Compound & Symmetry & System & Method & Remark & Result & experiment \\
\hline
3C-aluminum nitride & - & uniaxial [110] strain of -2% & optB88-vdW & - & volume 10 Å³ per atom & unstrained AlN (P63mc): volume 10.43 Å³/atom (diffraction) \\
Cu2CdSiSSe3 & Cm & -0.8% uniaxial strain along [100] & PET-MAD-S 1.6+D3(BJ) (machine-learned potential) & without LO-TO splitting & highest zone-center phonon 456 cm⁻¹ & - \\
tetragonal platinum(II) sulfide & - & - & PET-MAD-S 1.6 (machine-learned potential) & - & volume 19 Å³ per atom & volume 18.36 Å³/atom (diffraction) \\
Fr4AgAu3S4 & C2/m & - & DFT-PBEsol & - & bulk modulus 11 GPa & - \\
cubic Au1 Ca1 Sb1 Sr1 & No. 216 & uniaxial [100] strain of -0.75% & DFT-PBEsol & - & volume 27 Å³ per atom & - \\
TaFe2In & Fm-3m & - & RPA@r2SCAN & - & formation energy 0.0 eV per atom & - \\
orthorhombic Br3 Cl1 Ge1 Rb2 & No. 71 & - & AM05 & - & hole mass (harmonic mean over directions) 0.172 m_e & - \\
LiZn2GaO4 & I-42m & - & PBEsol on HSE06 bands + SOC & - & electron mobility at 300 K (mean over directions) 186.5 cm²/(V s); electron mobility at 300 K (in the basal plane) 183.6 cm²/(V s); electron mobility at 300 K (along c) 192.4 cm²/(V s) & - \\
tetragonal Al3 Fe2 & No. 139 & - & DFT-r2SCAN & - & magnetic moment 0.1 μB per atom & - \\
PtAgCu & I4mm & on the lattice of AuAgCu & DFT-PBEsol & - & resistivity times mean free path, ρλ (in the basal plane) 7.933 10⁻¹⁶ Ω m²; resistivity times mean free path, ρλ (along c) 12.71 10⁻¹⁶ Ω m² & - \\
rhombohedral Cs1 F3 O3 Rb2 W1 & No. 146 & - & mBEEF & - & volume 20 Å³ per atom & - \\
orthorhombic Ag1 S1 Sb1 & No. 31 & - & DFT-PBEsol & - & volume 22 Å³ per atom & - \\
Pd4Au & Fmmm & - & PET-OMAD-S (machine-learned potential) & - & highest zone-centre vibration of the computed cell 217.2 cm⁻¹ & - \\
tetragonal Au1 Ca1 Ge2 Li1 & No. 119 & - & DFT-r2SCAN & - & lowest optical phonon at the zone centre (negative if imaginary) 71.69 cm⁻¹ & - \\
orthorhombic Al3 As2 B1 Sb2 & No. 38 & - & DFT (LDA) & - & calculated band gap 0.0 eV & - \\
β-Si3N4 & P63/m & -2.25% uniaxial strain along [11-20], other dimensions held & DFT-HSE06 & - & calculated smallest direct gap 5.998 eV & unstrained Si3N4 (cubic spinel, Fd-3m): band gap 4.8 eV (powder, soft X-ray absorption and emission spectroscopy) \\
hexagonal Rb1 Zn5 & No. 191 & - & BEEF-vdW & - & calculated band gap 0.0 eV & - \\
orthorhombic Cu1 Mo1 Rh1 & No. 44 & - & DFT-PBEsol & - & Poisson's ratio (Hill average) 0.312; longitudinal speed of sound in a polycrystal 6.109 km/s; transverse speed of sound in a polycrystal 3.194 km/s; elastic Debye temperature 448.2 K & - \\
Nb$_{2}$AlC MAX phase & No. 194 & - & DFT-r2SCAN & - & formation energy -0.6 eV per atom & - \\
rhombohedral Be1 Hg2 Te4 Zn1 & No. 160 & +2.4% (10$\bar{1}$0) biaxial strain & MACE-MPA-0 (machine-learned potential) & - & volume 32 Å³ per atom & - \\
cubic Cu1 Ga1 Ir1 Pd1 & No. 216 & - & optB88-vdW & - & density of states within about 0.2 eV of the Fermi level 0.371 states/eV per atom; mean Fermi velocity 5.452 10⁵ m/s & - \\
monoclinic Ag1 Cu2 Fr1 Te2 & No. 12 & - & DFT-PBEsol & doubtful & static dielectric constant 8 & - \\
monoclinic Mn5 Mo1 & No. 12 & - & r2SCAN+rVV10 & doubtful & calculated band gap 0.0 eV & - \\
hexagonal ordered Zr$_{2}$In$_{0.5}$Al$_{0.5}$ & No. 187 & - & MACE-MPA-0 (machine-learned potential) & - & bulk modulus 103 GPa & - \\